Compound, Space group, System, Functional, Remark, Result, expt.
Li7VO6, R3, -, PET-OMat-S (machine-learned potential), -, minimum optical phonon frequency ω_min at the Γ point (imaginary modes negative) 177.2 1/cm, -
cubic elemental iron, No. 225, -, PBEsol, doubtful, average volume per atom 9.9 Å³ per atom, volume = 11.58 Å³/atom (diffraction)
Zr6CN5, P2/m, +1.2% uniaxial strain along [100], r2SCAN, -, distance from N to its farthest first-shell neighbor 2.348 Å; average lateral strain -0.294 %, -
GaAlSb2, P3m1, -, WC, -, elastic stiffness c44 23.50 GPa; ν_VRH 0.267; empirical Vickers hardness estimate 4.405 GPa; longitudinal sound velocity v_l (polycrystalline) 4.367 km/s; polycrystalline shear wave velocity 2.464 km/s; Debye characteristic temperature from elastic data 264.4 K, "Al0.5Ga0.5Sb (alloy, F-43m): Knoop hardness = 335 kgf/mm² (polycrystal)"
tetragonal Ti2CO2, No. 119, -, PBE+D3(BJ), -, theoretical density 3.698 g/cm3; mean nearest-neighbour distance 1.880 Å; lattice parameter along the a axis 3.274 Å; unit cell dimension c 11.71 Å; Ti-site bond length averaged over the 4 nearest neighbours 1.940 Å, -
monoclinic ordered PbS0.25Te0.75, No. 6, -, optB88-vdW, -, formation energy from the elements -0.55 eV/atom, -
monoclinic SrCrGeO5, No. 15, -, PBE+U, -, lattice parameter along the a axis 6.845 Å; unit-cell parameter b 9.149 Å; unit cell dimension c 7.160 Å; conventional unit-cell parameter β 113.5 deg, -
tetragonal LaMn2Ge2, No. 139, (001)-plane biaxial strain: -4.5%, PBEsol, -, density of states N(E) averaged over approximately E_F ± 0.2 eV 0.640 states/eV per atom; spin polarization P close to the Fermi level -10.19 %; maximum local spin moment 2.133 μB, "LaMn2Ge2 (I4/mmm): ordered moment = 3.13 μB (for Mn, roughly, the total of in-plane spiral and ferromagnetic components, at 28 K, by neutron diffraction, on a powder)"